First-principles data

When Ba2Ni7F18 (P-1) is calculated with r2SCAN+U and HSE06, the static dielectric constant is 6.9.
When Ba4TeSe2S (Imma, No. 74) is calculated with r2SCAN and r2SCAN+rVV10, the static dielectric constant is 13.1.
We ran r2SCAN on Ca2ZnSi2O7 (P-421m, No. 113) and found that its static dielectric constant is 10.8. Experimentally, Ca2ZnSi2O7 (P-421m) has a static permittivity of 11 (polycrystal, microwave measurement).
We ran r2SCAN+U and HSE06 on orthoferrite TmFeO3 and found that its static dielectric constant is 23.8.